| formula | space group | system | measured | method | remark | result |
|---|---|---|---|---|---|---|
| Rb2Cu2HfTe4 | C2/m, #12 | - | - | HSE06 | doubtful: it includes the strain energy of another functional's geometry | ΔEf -0.86 eV atom⁻¹ |
| Ag2InGaTe4 | I-42m, #121 | neutral Te vacancy, 32-atom cell, from the pure elements | - | PBEsol | - | E_form 2.09 eV |
| CoSn4 | P4/nbm | (100) surface, 9.3 Å film | - | r2SCAN | - | average nearest-neighbor distance 2.521 angstrom; slab thickness between the outermost nuclei 8.714 angstrom; minimum distance between any two atoms 2.470 angstrom |
| Ag3Te(10-10) surface | P63/mmc, #194 | 10.7 Å film | - | HSE06 | - | electron affinity 4.40 eV |
| In2V2O7 | C2/m | (110) surface, 10.3 Å film | - | HSE06 | - | calculated band gap Eg 1.13 eV |
| GaAl2N3(100) surface | I-4m2, #119 | 6.3 Å film | GaAl2N3 (alloy, P63mc): band gap = 4.87 eV (film, optical transmittance and reflectance) | HSE06 | - | calculated band gap Eg 3.40 eV |
| Ba3MnSn2O9 | P-3m1 | neutral Sn vacancy, 30-atom cell, from the pure elements | - | PBEsol | - | E_form 7.66 eV |
| Na2MnH6 | Fm-3m, #225 | - | - | LDA | - | largest local spin magnetic moment μ_spin 2.916 μ_B; νH 0.255; longitudinal sound speed in the polycrystalline material 4.878 km s⁻¹; isotropic aggregate VS 2.797 km s⁻¹; θD^el 430.5 K |
| BaNbRhO6 | P312, #149 | - | - | SevenNet-0 (machine-learned potential) | - | c44 23.21 GPa; νH 0.362; longitudinal sound speed in the polycrystalline material 4.614 km s⁻¹; isotropic aggregate VS 2.148 km s⁻¹; θD^el 286.3 K |
| HfPtCuIn | F-43m, #216 | neutral Hf vacancy, 32-atom cell, from the pure elements | - | HSE06 | doubtful: it includes the strain energy of another functional's geometry | E_form 1.43 eV |
| Y4ScSiTe5 | C2/m, #12 | - | - | r2SCAN+SOC | doubtful: it includes the strain energy of another functional's geometry | ΔEf -1.49 eV atom⁻¹ |
| BaAg2Al | R-3m | (11-20) surface, 11.4 Å film | - | optB88-vdW | doubtful: it includes the strain energy of another functional's geometry | surface energy γ 0.80 J/m2 |
| Hf2Pt2GaBi | - | (110) film, about 9 Å thick, with Sb for the outermost Bi | - | r2SCAN | - | vacuum work function 4.16 eV |
| TiCrAlC(11-20) surface | P-6m2, #187 | 4.4 Å film | - | PBEsol | - | density of states within about 0.2 eV of the Fermi energy 0.595 states/eV per atom |
| RhCu5(100) surface | Cmmm, #65 | 3.7 Å film | - | r2SCAN+SOC | doubtful: it includes the strain energy of another functional's geometry | surface energy γ 1.89 J/m2 |
| Sr3Sn2O7 | Cmcm, #63 | As-for-O substitution (site 1 of 4), 1 in 28 | - | HSE06 | doubtful: it includes the strain energy of another functional's geometry | energy of substitution 7.21 eV |
| Y4SiSb2 | I-42d | Lu substituting for Y, 1 in 16 | - | SevenNet-0 (machine-learned potential) | - | energy of substitution 0.24 eV |
| Ti3Nb3Rh4Cu4Al2 | Fmm2, #42 | - | - | r2SCAN | - | crystal density 8.047 g/cm³; average nearest-neighbor distance 2.535 angstrom; lattice parameter a 8.540 angstrom; lattice constant b 8.756 angstrom; c-axis length 12.61 angstrom; average bond length from Ti to its 4 closest atoms 2.619 angstrom |
| Mg4La2PtCu | Amm2 | (010) surface, 10.8 Å film | - | HSE06 | - | vacuum work function 3.19 eV |
| VPd2Au(11-20) surface | R3m, #160 | 6.9 Å film | - | r2SCAN | - | calculated band gap Eg 0.00 eV |
| Sr2RhNi3Sb4 | C222, #21 | Co-for-Ni substitution (4-fold site), 1 in 9 | - | HSE06 | - | density of states within about 0.4 eV of the Fermi energy 0.370 states/eV per atom; spin polarization near EF 5.10 %; total spin magnetic moment of the cell 3.863 μ_B; largest local spin magnetic moment μ_spin 1.968 μ_B |
| VNbCSn | P-6m2 | (11-20) surface, 4.7 Å film | - | HSE06 | - | density of states within about 0.2 eV of the Fermi energy 0.319 states/eV per atom |
| CsKZn2As2 | P-3m1 | neutral As interstitial, 24-atom cell, from the pure elements | - | BLYP+D3(BJ) | doubtful: it includes the strain energy of another functional's geometry | E_form 1.25 eV |
| Hf2Zr2N3 | Cm, #8 | C-for-N substitution (site 3 of 6), 1 in 18 | - | HSE06 | - | energy of substitution 1.58 eV |
| Ni5InSe | P4/mmm, #123 | I-for-Se substitution, 1 in 4 | - | PET-OMAD-S (machine-learned potential) | - | energy of substitution 2.02 eV |
| MnFe2Ge | F-43m, #216 | - | MnFe2Ge (hexagonal DO19, P63/mmc): saturation moment per atom = 1.212 μB (5 K, vibrating sample magnetometry) | LDA | - | magnetization M 0.73 μ_B/atom |
| InAl2P3 | C2/m, #12 | - | - | r2SCAN | - | average bond length from Al to its 4 closest atoms 2.460 angstrom |
| Ir3Pt2Ni | P-1 | - | - | SevenNet-l3i5 (machine-learned potential) | - | mean atomic volume 14.4 Å³/atom |
| Mg4La2PtAg(010) surface | Amm2, #38 | 6.6 Å film | - | r2SCAN+SOC | - | vacuum work function 3.17 eV |
| Pt2GaSi | P21/m, #11 | - | - | PET-MAD-S 1.6 (machine-learned potential) | - | ΔEf -0.75 eV atom⁻¹ |
| MnFeS2 | P-4m2, #115 | - | - | rVV10 | doubtful: the average over energy may be far from the value at the Fermi level itself, and can even change the other way | density of states within about 0.2 eV of the Fermi energy 0.642 states/eV per atom |
| Nb5Se4 | I4/m | (101) surface, 12.9 Å film | - | HSEsol | doubtful: it includes the strain energy of another functional's geometry | surface energy γ 1.52 J/m2 |